DFT results

At the LDA level, MgZn$_{3}$O$_{4}$ (P$\bar{4}$3m) (-4.5% uniaxial strain along [001]) shows a theoretical lowest direct bandgap of 1.210 eV. In experiments on MgZn3O4 (alloy, P63mc), the band gap is 3.83 eV (film, optical absorption).
At the LDA level, Ca$_{3}$MgCdAl (I4/mmm) shows an atomic volume of 25.7 Å³/atom.